DFT results

| Formula | Symmetry | System | Functional | Remark | Result | observed |
|---|---|---|---|---|---|---|
| CsCl-type MgPd | Pm-3m | - | PET-MAD-S 1.6 (machine-learned potential) | - | volume 15.7 A^3/atom | volume = 15.78 Å³/atom (diffraction) |
| molybdenum ditelluride | - | two-dimensional (2D) nanosheet, strained +0.5% along both in-plane axes | MS2 | - | hole eff. mass (directional harmonic avg.) 0.664 m0; strain energy per atom 0.586 meV per atom; average in-plane stress σ<sub>2D</sub> (+ tensile, − compressive) 0.547 N/m | - |
| Ge1 Si1 Sn1 | C2/m | +1% (001) biaxial strain, out-of-plane dimension fixed | DFT (LDA) | - | electronic DOS in a window of about ±0.2 eV centered on the Fermi energy 0.051 states/eV per atom; strain energy per atom 2.374 meV per atom; direction-averaged in-plane stress σ<sub>ip</sub> (positive for tension) 1.540 GPa | - |
| Ag1 In1 Pd1 Ti1 | F-43m | external pressure of 4 GPa | PET-OMat-S (machine-learned potential) | - | frequency of the lowest Γ-point optical mode (negative values denote imaginary frequencies) 109.0 cm-1 | - |
| barium calcium tungstate | I4/m | - | DFT (LDA) | - | calculated bandgap 3.04 eV | band gap = 3.6 eV (powder, diffuse reflectance) |
| titanium aluminide | P-6m2 | external pressure of 12 GPa | AM05 | without LO-TO splitting | ω<sub>max</sub>(Γ) 399 cm-1 | - |
| palladium | I4/mmm | - | DFT-r2SCAN | - | volume 15.1 A^3/atom | Pd (Fm-3m): volume = 14.71 Å³/atom (diffraction) |
| Mo1 S2 Se2 W1 | - | two-dimensional (2D) nanosheet | DFT-PBE | doubtful | E<sub>vac</sub> − E<sub>CBM</sub> 3.70 eV | - |